Calculated properties

crystal, space group, case, experimental value, theory, result
rhombohedral SrGe₂Br₆, R3, -, -, optB88-vdW, average volume per atom 33.4 Å³ per atom
triclinic Ca₂HgTeO₆, P-1, "gap: HSE06, wavelength: 589, thickness: 500", -, "an independent-particle absorption spectrum (r2SCAN, shifted to HSE06's gap)", computed absorption onset offset E_onset − E_g 0.95 eV; spread of the absorption onset energy E_onset between polarisations 0.07 eV; absorption coefficient at 589 nm 0.00 per μm; maximum theoretical power conversion efficiency (PCE) of a solar absorber layer 500 nm thick 0.7 %; RI at 589 nm 2.04; birefringence at 589 nm 0.126
orthorhombic BaFeON, Cmce, -, -, r2SCAN, ΔE_f -1.40 eV atom⁻¹
trigonal CoRu₂O₆, P-31m, -, -, r2SCAN+U, average volume per atom 10.7 Å³ per atom
NaMnB2O5, P1, -, -, r2SCAN+U, crystal density 3.12 g/cm3; formation energy ΔE_cp relative to the most competing phases 29 meV per atom
BaGaRuO5, C2/c, -, -, r2SCAN, crystal density 5.87 g/cm3; energy of cohesion 5.13 eV atom⁻¹
monoclinic NaNiO₂, -, -, "ordered moment = 1 μB (monoclinic Jahn-Teller distorted layered structure, powder, for Ni, neutron diffraction)", PBE, "largest atomic magnetic moment 0.71 μB; spontaneous magnetization 0.00 T; lowest energy among non-FM spin configurations, referenced to FM -1 meV per magnetic atom"
Y3Co, Pnma, -, -, PBE, magnetic moment 0.00 μB per atom
Hg3AsS4Cl, P63mc, -, -, PBE, magnetic moment 0.00 μB per atom
paracostibite (CoSbS), -, -, volume = 16.90 Å³/atom (diffraction), r2SCAN, average volume per atom 16.8 Å³ per atom
tetragonal Ga₂SiSe, I-42d, -, -, PBE, ΔE_f -0.25 eV atom⁻¹
orthorhombic W₂CoB₂, Immm, non-spin-polarized, -, r2SCAN, crystal density 14.65 g/cm3; energy of cohesion 7.03 eV atom⁻¹; N(E_F) 0.471 per eV per atom
monoclinic NdP₅, P2₁/m, -, -, r2SCAN, negative of the reaction energy for O₂ uptake 7.82 eV per molecule; first-step O₂ uptake by mass 21.4 %
monoclinic AgO, -, -, band gap = 0.7 eV (monoclinic), DD-r2SCANH with spin-orbit coupling, computed energy gap 0.42 eV
Li5Co3O8, F222, -, -, r2SCAN+U, crystal density 4.48 g/cm3; formation energy ΔE_cp relative to the most competing phases 41 meV per atom
monoclinic PbGaO(BO₃), P2₁/m, -, "PbGaO(BO3) (Pnma): volume = 12.14 Å³/atom (299 K, diffraction)", r2SCAN, average volume per atom 12.2 Å³ per atom